First-principles data

When orthorhombic Al2MgN4Si [Pmn2_1, orthorhombic] is calculated with r²SCAN, the volume is 10.5 Å³/atom.
As measured, Cd0.8Zn0.2O (alloy, Fm-3m) has an optical gap of 2.52 eV (film, Optical gap). We ran HSE06 on Cd4ZnO5 [R3m] and found that its calculated least direct gap is 1.10 eV, its density is 6.41 g/cm³ and its energy above competing phases is 60 meV/atom.
When In3S2 [R-3m] (spin-orbit: if heavy) is calculated with anisotropic Eliashberg theory in r2SCAN, the superconducting temperature by anisotropic Eliashberg theory in r2SCAN, with any correction for spin-orbit coupling is 1.0 K.
When monoclinic Ge2P4Sr3 [P2_1/c, monoclinic] is calculated with r2SCAN's bands fitted to HSE06's (with spin-orbit coupling), the band gap of the bands used, in HSE06 with spin-orbit coupling is 1.50 eV.
When Mg3V2O8 [Cmce] (temperature: 300) is calculated with Boltzmann equation in the hybrid HSE06, the mean lattice thermal conductivity at 300 K by the Boltzmann equation in HSE06 is 7.75 W/(m K), the lattice thermal conductivity in its worst direction at 300 K by the Boltzmann equation in HSE06 is 7.21 W/(m K), the ratio of the best direction's lattice thermal conductivity to the worst's at 300 K by the Boltzmann equation in HSE06 is 1.21, the mean width of the phonons, as a share of their frequency, at 300 K by the Boltzmann equation in HSE06 is 1.70 % and the share of the lattice thermal conductivity that is tunnelling between modes at 300 K by the Boltzmann equation in HSE06 is 8.42 %.
When monoclinic Ce5O12V2 [C2/m, monoclinic] is calculated with r2SCAN+U, the formation energy is -3.49 eV/atom.
We ran r²SCAN on a (110)-oriented surface of tetragonal B2Co4Mn2NiSi [P4/mbm, tetragonal] and found that its work function is 4.56 eV.
We ran Boltzmann equation in r2SCAN+rVV10 on MnWO4 [P2/c] (remark: without scattering by spins) and found that its ratio of the best direction's lattice thermal conductivity to the worst's at 300 K by the Boltzmann equation in r2SCAN is 2.07, its lattice thermal conductivity in its worst direction at 300 K by the Boltzmann equation in r2SCAN is 4.40 W/(m K) and its mean lattice thermal conductivity at 300 K by the Boltzmann equation in r2SCAN is 6.51 W/(m K).
We ran r2SCAN+rVV10 on a (01-12)-oriented surface of trigonal FLi2N2Ta [P-3m1, trigonal] and found that its surface energy is 1.03 J/m2.
When trigonal Bi2Pb5Te8 [P-3m1, trigonal] is calculated with r2SCANh, the formation energy is -0.43 eV/atom.
We ran r²SCAN on HoY3N4 [Pm-3m] (remark: 4f moments left out) and found that its magnetic moment is 0.00 μB/atom.
We ran r²SCAN on Ga3O3(AsO4) [R3m] and found that its lattice thermal conductivity in its best direction at 300 K by the Boltzmann equation in r2SCAN is 5.16 W/(m K).
When 1T-TiTe2 [P-3m1] is calculated with r2SCAN+D4, with independent particles, the film's extinction coefficient k at 248 nm is 1.89 and the film's refractive index n at 248 nm is 1.55.
When hexagonal AlHf3N2 [P6_3/mmc, hexagonal] is calculated with r²SCAN, the shear modulus is 140 GPa and the Young's modulus is 339 GPa.
We ran r2SCAN+rVV10 on a (301)-oriented surface of orthorhombic Sc2Te [Pnma, orthorhombic] and found that its work function is 3.66 eV.
When tetragonal Ga3K2 [I4/mmm, tetragonal] (wavelength: 589) is calculated with HSE06 with independent particles, at long wavelengths, the long-wave refractive index by independent particles on HSE06's bands is 3.822 and the long-wave birefringence by independent particles on HSE06's bands is 0.311.
When monoclinic GeO6Te2 [P2_1/c, monoclinic] (temperature: 300, mass of: Te, mass: 209.0) is calculated with Boltzmann equation in r2SCAN, with Te's mass set to 209, the mean lattice thermal conductivity at 300 K by the Boltzmann equation in r2SCAN, with one element's mass changed is 6.84 W/(m K), the lattice thermal conductivity in its best direction at 300 K by the Boltzmann equation in r2SCAN, with one element's mass changed is 10.80 W/(m K), the lattice thermal conductivity in its worst direction at 300 K by the Boltzmann equation in r2SCAN, with one element's mass changed is 4.08 W/(m K), the ratio of the best direction's lattice thermal conductivity to the worst's at 300 K by the Boltzmann equation in r2SCAN, with one element's mass changed is 2.65, the mean lattice thermal conductivity with one isotope of each element at 300 K by the Boltzmann equation in r2SCAN, with one element's mass changed is 7.01 W/(m K) and the mean width of the phonons, as a share of their frequency, at 300 K by the Boltzmann equation in r2SCAN, with one element's mass changed is 1.33 %.
We ran r²SCAN on a (100)-oriented surface of monoclinic GeIn2S4 [C2/m, monoclinic] and found that its surface energy is 0.07 J/m2.
We ran r2SCAN+rVV10 on orthorhombic Ag2Li3 [Cmcm, orthorhombic] and found that its volume is 16.0 Å³/atom.
We ran r²SCAN on a (21-31)-oriented surface of hexagonal NiPrZn [P-62m, hexagonal] (NSP calculation) and found that its surface energy is 1.18 J/m2.
Measurements on Ga2S3 (Cc) find a band gap of 2.8 eV. We ran HSE06 on Ga2S3 [R-3c] and found that its calculated band gap is 1.53 eV.
When W (Im-3m) is measured, the work function is 4.5 eV ((100) face, clean surface, generally accepted value). When a (100)-oriented surface of cubic tungsten [Pm-3n, cubic] is calculated with r²SCAN, the work function is 4.57 eV.
We ran r²SCAN on Mg2Si2As3P [C2] and found that its density is 3.30 g/cm³, its energy above competing phases is 2 meV/atom and its cohesive energy is 3.54 eV/atom.
We ran r²SCAN on rhombohedral As3Pd4Se5 [R3, rhombohedral] and found that its volume is 19.6 Å³/atom.